DFT results

* orthorhombic ordered TiW<sub>0.5</sub>Mo<sub>0.5</sub>SSe<sub>3</sub> in Pmm2: r2SCAN+D3(BJ) DOS near E<sub>F</sub> (about ±0.4 eV) 0.484 states/eV per atom
* monoclinic Ba<sub>2</sub>Cu<sub>3</sub>O<sub>6</sub>Sr in C2/m, ε<sub>biax</sub> = +0.8% in the (100) plane: GGA-PBEsol wavenumber of the lowest-lying optical phonon at the Brillouin zone centre (negative if imaginary) 101.9 1/cm
* orthorhombic ordered Bi<sub>2</sub>Te<sub>1.5</sub>S<sub>1.5</sub> in Pmn2<sub>1</sub>: HSE06+D3(BJ) theoretical energy gap 1.2 eV; vs experiment: Bi2Te1.5S1.5 (alloy, R-3m): band gap 0.2 eV (ARPES at 10-80 K)
* RbLiWO4 in I-4: PET-OMAD-S (machine-learned potential) (remark: without LO-TO splitting) highest phonon wavenumber at q = 0 (without LO–TO splitting) 939 1/cm
* trigonal Ag<sub>2</sub>LaSn<sub>2</sub>Sr in P-3m1: vdW-DF-cx V/N 27 A^3/atom
* cubic GeHfRu<sub>2</sub> in Fm-3m: PET-OMAD-S (machine-learned potential) (remark: without LO-TO splitting) highest phonon wavenumber at q = 0 (without LO–TO splitting) 233 1/cm
* tetragonal magnesium thioaluminate (MgAl<sub>2</sub>S<sub>4</sub>) in P-42m: GGA-PBEsol wavenumber of the lowest-lying optical phonon at the Brillouin zone centre (negative if imaginary) 125.5 1/cm
* rhombohedral Ba<sub>2</sub>HgNi in R3m, in the Ba<sub>2</sub>NiZn lattice: DFT-LDA DOS near E<sub>F</sub> (about ±0.2 eV) 0.809 states/eV per atom, Fermi velocity averaged over the Fermi surface 3.026 10⁵ m/s
* monoclinic BrI<sub>2</sub>Sc in Cm: HSE06+D3 theoretical energy gap 3.5 eV
* cubic Au<sub>3</sub>NbTe<sub>4</sub> in P-43m, ε<sub>biax</sub> = -2% in the (110) plane: GGA-PBEsol wavenumber of the lowest-lying optical phonon at the Brillouin zone centre (negative if imaginary) 35.61 1/cm
* rhombohedral AsRbTe<sub>2</sub> in R3m: r²SCAN ρ 5.063 g/cm³, average nearest-neighbour interatomic distance 3.118 Å, lattice parameter a 4.297 Å, c lattice constant 25.58 Å, ⟨d⟩ from the Rb site to its 6 NNs 3.659 Å
* orthorhombic ClI<sub>2</sub>Li<sub>3</sub> in Imm2: DFT-LDA m<sub>h</sub>* (harmonic average over directions) 1.090 m₀
* Au2AgZn in P4/mmm, at 4 GPa: WC DOS near E<sub>F</sub> (about ±0.2 eV) 0.266 states/eV per atom, Fermi velocity averaged over the Fermi surface 11.95 10⁵ m/s
* rhombohedral Ga<sub>2</sub>Ti<sub>3</sub> in R-3m: PET-OMat-S (machine-learned potential) enthalpy of formation -0.4 eV/atom
* AgF in P63/mmc: DFT-LDA (remark: doubtful: it relaxed to a cell whose proportions differ from the given one's by over 8%) DOS near E<sub>F</sub> (about ±0.2 eV) 0.293 states/eV per atom, Fermi velocity averaged over the Fermi surface 1.488 10⁵ m/s
* fluorite-type PtSn<sub>2</sub>, ε<sub>biax</sub> = -1.2% in the (110) plane: optB88-vdW wavenumber of the lowest-lying optical phonon at the Brillouin zone centre (negative if imaginary) 110.0 1/cm
* tetragonal ordered Si<sub>3</sub>Mo<sub>0.5</sub>W<sub>0.5</sub>Co<sub>2</sub> in I4/mmm: HSE V/N 11 A^3/atom
* tetragonal IrLaNaSr<sub>2</sub> in P4/mmm: AM05 DOS near E<sub>F</sub> (about ±0.2 eV) 0.608 states/eV per atom
* tetragonal dimanganese boride (Mn<sub>2</sub>B) in I4/mcm: r2SCAN+rVV10 V/N 9 A^3/atom; vs experiment: volume 9.29 Å³/atom (diffraction)
* rhombohedral Au<sub>3</sub>BrSe<sub>3</sub>Te in R3m: HISS theoretical energy gap 1.6 eV
* cubic IrLiNbTl in F-43m: GGA-PBEsol enthalpy of formation -0.2 eV/atom
* tetragonal vanadium nitride (VN) in I4<sub>1</sub>md: DFT-LDA V/N 8 A^3/atom; vs experiment: VN (Fm-3m): volume 8.77 Å³/atom (diffraction)
* tetragonal AlMnW in I4mm, in the CrMnAl lattice: HISS wavenumber of the lowest-lying optical phonon at the Brillouin zone centre (negative if imaginary) 286.4 1/cm
* SrCoGa in P4/nmm: GGA-PBEsol (remark: doubtful) 300 K lattice-scattering resistivity in the basal plane 47.62 uOhm cm, phonon resistivity ρ<sub>ph</sub> parallel to c at T = 300 K 29.11 uOhm cm, λ<sub>e</sub>-ph 0.115, electron mean free path (EMFP) at 300 K 13.37 nm